Calculated properties

formula  symmetry  system  experimental value  functional  remark  result
CuCdNiF6  P-31c, #163  -  -  DFT (r2SCAN)  -  magnetic moment 0.33 μB/atom
HfZr3O8  Pmm2, #25  +1% equibiaxial strain in (010)  -  DFT (PBE)  -  total energy per atom referenced to zero strain 1.637 meV per atom; average of the two in-plane principal stresses (tension taken as positive) 2.224 GPa
NbWAl10  P312, #149  -  -  DFT (r2SCAN)  -  volume per atom 15.5 Å3/atom
TaWS2Se2  -  freestanding sheet  -  DFT (PBEsol)  -  work function Φ 5.61 eV
Sc2Y2AlN5  R3m  +0.75% biaxial strain in the (0001) plane  -  PET-OMAD-S (machine-learned potential)  -  total energy per atom referenced to zero strain 1.726 meV per atom; average of the two in-plane principal stresses (tension taken as positive) 3.099 GPa
PdSe  P6_3/mmc, #194  -  -  MACE-MPA-0 (machine-learned potential)  -  arithmetic mean of the Voigt and Reuss shear moduli 7.38 GPa; E_Hill 21.67 GPa; structural energy difference relative to the P42/m form 71.73 meV per atom
SrCaTi2O6  Cmcm, #63  +2% equibiaxial strain in (001)  -  CHGNet 0.3.0+D3(BJ) (machine-learned potential)  -  total energy per atom referenced to zero strain 7.775 meV per atom; average of the two in-plane principal stresses (tension taken as positive) 5.352 GPa
SrAuBi  P6_3/mmc, #194  -  a = 4.792, c = 8.674 Å (295 K, X-ray diffraction)  DFT (PBE)  -  mass per unit volume 8.872 g cm⁻³; mean nearest-neighbour (NN) spacing 3.084 Å; unit-cell parameter a 4.897 Å; c 8.896 Å; average Au-site bond length (3 nearest neighbors) 2.827 Å
BaZn2Si2  Imm2  -  -  PET-MAD-S 1.6 (machine-learned potential)  -  formation energy from the elements -0.26 eV atom⁻¹
PbSnS2  Pmm2, #25  -  -  DFT (PBE)  -  frequency of the lowest Γ-point optical mode (negative values denote imaginary frequencies) -92.28 cm⁻¹
AuPb4  Ccce, #68  shear strain of +3% between the [100] and [001] directions  -  EAM (force field)  -  total energy per atom referenced to zero strain 0.773 meV per atom; tangential stress 0.281 GPa
Pb2ZrTiO6  P4mm  -3% biaxial strain in the (100) plane  -  PET-MAD-S 1.6+D3(BJ) (machine-learned potential)  -  total energy per atom referenced to zero strain 17.86 meV per atom; average of the two in-plane principal stresses (tension taken as positive) -7.572 GPa
GaAl2N3  Cm  Cm order with 39% unlike pairs  -  DFT (r2SCAN)  -  E − E(Cm order, 50% unlike pairs) 1.406 meV per atom
BaLaAg10  Pmmm  -  -  PET-MAD-S 1.6 (machine-learned potential)  -  frequency of the lowest Γ-point optical mode (negative values denote imaginary frequencies) 38.87 cm⁻¹
Ga2AlP3  P3m1, #156  +2.4% equibiaxial strain in (0001)  -  MACE-MPA-0+D3(BJ) (machine-learned potential)  without LO-TO splitting  highest optical phonon frequency at Γ 438 cm⁻¹
Mo2SSe3  -  freestanding sheet  -  DFT (r2SCAN)  -  unit-cell parameter a 3.284 Å; lattice constant b 5.686 Å; mean nearest-neighbour (NN) spacing 2.468 Å; thickness between the outermost atoms 3.364 Å; shortest Mo nearest-neighbour distance 2.404 Å; longest Mo bond length in the first coordination shell 2.541 Å
KTl2AsO4  I-42m, #121  -  -  DFT-LDA  -  formation energy from the elements -1.30 eV atom⁻¹
B2 LiHg  -  -  -  DFT (r2SCAN)  -  average DOS within approximately ±0.2 eV of the Fermi level 0.289 states/eV per atom; Fermi velocity averaged over the Fermi surface 12.47 10⁵ m/s
CuAuRe2O8  I-4, #82  -  -  DFT (r2SCAN)  doubtful  reciprocal of the direction-averaged inverse hole effective mass 3.869 m_0
Ca2FeO3Cl  -  freestanding sheet, -2% in-plane biaxial strain  -  PW91  -  average DOS within approximately ±0.2 eV of the Fermi level 0.376 states/eV per atom; degree of spin polarisation around EF -74.91 %; maximum spin magnetic moment on a single atom 3.457 μ_B
scheelite-type YVO4  I41/a  -  YVO4 (I41/amd): band gap = 3.7 eV (host lattice of activated phosphor)  hybrid DFT (HSE06)  -  calculated lowest direct bandgap 4.332 eV
Li2O  Fm-3m, #225  +3.6% equibiaxial strain in (110)  unstrained Li2O (antifluorite, Fm-3m): highest zone-centre phonon = 520 cm⁻¹ (powder, Raman spectroscopy)  WC  without LO-TO splitting  highest optical phonon frequency at Γ 516 cm⁻¹
MgSnO2  P21/m  +0.5% uniaxial strain along [010]  -  revPBE+D3(BJ)  -  electron effective mass m* 0.61 m_0
CSi5N8  I-4, #82  -  -  GFN1-xTB (tight binding)  without LO-TO splitting  highest optical phonon frequency at Γ 829 cm⁻¹